| formula | symmetry | system | measured | theory | remark | result |
|---|---|---|---|---|---|---|
| CdFe₅O₈ | #216 | at 3 GPa | - | LDA | - | magnetic moment 0.92 Bohr magnetons per atom |
| AlInO₃ | #194 | -1.5% biaxial strain in the (0001) plane | - | PBE | - | electron effective mass m* 0.28 mₑ |
| ordered CdSe₀.₅Te₀.₅ | #123 | at 1.5 GPa | - | LDA | - | DOS within ~0.2 eV of E_F 0.409 states/eV per atom; mean Fermi velocity ⟨v_F⟩ 4.784 10⁵ m/s |
| Si₂As₃PO₁₄ | #1 | -1% biaxial strain in the (001) plane | - | PBEsol | - | distance from Si to its farthest first-shell neighbor 1.824 Å; lattice strain perpendicular to the (001) planes 0.688 % |
| alpha′-CoFe | - | - | ordered moment = 2.9 μB (for Fe) | PBE | - | C44 130.4 GPa; highest spin magnetic moment among all atomic sites 2.769 μ_B; ν (Hill average) 0.293; longitudinal sound speed in the polycrystalline material 6.156 km s⁻¹; shear sound speed (polycrystalline) 3.333 km s⁻¹; Debye temperature (elastic) 491.1 K |
| IrWO5 | Amm2 | +2% uniaxial strain along [010] | - | PBEsol | - | average volume per atom 13.1 Å³/atom |
| MnLaO₃ | #62 | - | ordered moment = 3.7 μB (for Mn) | r2SCAN | - | highest spin magnetic moment among all atomic sites 3.760 μ_B |
| SnVS₄ | - | atomically thin sheet | - | PBE | - | work function φ 5.92 eV |
| cubic ZrH₂ | - | - | - | WC | doubtful: the average over energy may be far from the value at the Fermi level itself, and can even change the other way | DOS within ~0.2 eV of E_F 0.459 states/eV per atom |
| Fe₃Mn | #166 | +1% biaxial strain in the (11-20) plane | - | PBEsol | - | c lattice constant 2.424 Å; ρ 8.390 g/cm^3; average nearest-neighbor distance ⟨d_NN⟩ 2.419 Å; d_min(Mn–first shell) 2.419 Å; distance from Mn to its farthest first-shell neighbor 2.447 Å; lattice strain perpendicular to the (112̄0) planes -0.743 % |
| WHfSe₂Te₂ | #10 | - | - | r2SCAN | - | heat of formation -0.59 eV atom⁻¹ |
| ZnCaO₂ | #156 | +2% biaxial strain in the (0001) plane | - | PBEsol | - | lattice strain perpendicular to the (0001) planes -1.510 % |
| HfSSe | - | atomically thin sheet, +1% biaxial strain in its plane | - | WC | - | wavenumber of the lowest-lying optical phonon at the Brillouin zone centre (negative if imaginary) 106.5 1/cm |
| wurtzite GaP | - | - | GaP (F-43m): longitudinal speed of sound = 6.32 km/s (298 K), transverse speed of sound = 3.75 km/s; GaP (zincblende, F-43m): Debye temperature = 445 K | PBEsol | - | longitudinal sound speed in the polycrystalline material 6.093 km s⁻¹; shear sound speed (polycrystalline) 3.552 km s⁻¹; Debye temperature (elastic) 431.7 K |
| ordered In₀.₆Al₀.₄As | #44 | - | - | PBEsol | - | ρ 4.959 g/cm^3; average nearest-neighbor distance ⟨d_NN⟩ 2.511 Å; a 4.186 Å; b-axis length 20.91 Å; c lattice constant 5.914 Å; ⟨d⟩ from the As site to its 4 NNs 2.564 Å |
| ordered InP₀.₂₅As₀.₇₅ | #121 | - | - | PET-OMAD-S (machine-learned potential) | - | C44 36.25 GPa; ν (Hill average) 0.291; theoretical Vickers hardness (H_v, empirical model) 4.058 GPa; longitudinal sound speed in the polycrystalline material 4.113 km s⁻¹; shear sound speed (polycrystalline) 2.232 km s⁻¹; Debye temperature (elastic) 245.6 K |
| Zr₃Mg | #221 | - | - | EAM (force field) | - | isotropic shear modulus μ (Hill approximation) 33.04 GPa; Young's modulus E in the Hill approximation 89.84 GPa; C11 128.1 GPa; C12 95.94 GPa; C44 53.28 GPa |
| GaInO₃ | #8 | -2.4% uniaxial strain along [010] | - | PBE | - | electron effective mass m* 0.18 mₑ |
| ordered Zr₀.₅Ti₀.₅Si₂ | #38 | +3% biaxial strain in the (001) plane | - | PBEsol | - | a 3.717 Å; b-axis length 3.702 Å; c lattice constant 13.71 Å; ρ 4.428 g/cm^3; average nearest-neighbor distance ⟨d_NN⟩ 2.587 Å; d_min(Si–first shell) 2.443 Å |
| SnHfGe₂O₈ | #10 | - | - | PBE | - | heat of formation -1.95 eV atom⁻¹ |
| PbF₄ | #139 | at 8 GPa | PbF4 (I4/mmm) at ambient pressure: volume = 14.48 Å³/atom (diffraction) | PBE+D3(BJ) | - | average volume per atom 12.9 Å³/atom |
| In3Te2S | P-3m1 | - | - | WC | - | DOS within ~0.2 eV of E_F 0.433 states/eV per atom |
| AlAgSSe | #160 | - | - | r2SCAN+D3(BJ) | without LO-TO splitting | highest Γ-point phonon frequency 556 1/cm |
| β-Al₂Ca₃N₄ | - | +2% uniaxial strain along [001] | unstrained Al2Ca3N4 (monoclinic, second polymorph): density = 3.166 g/cm³ (single crystal, calculated from X-ray cell) | PBE | - | a 10.54 Å; b-axis length 8.275 Å; c lattice constant 5.654 Å; ρ 3.103 g/cm^3; average nearest-neighbor distance ⟨d_NN⟩ 2.102 Å; d_min(Al–first shell) 1.919 Å |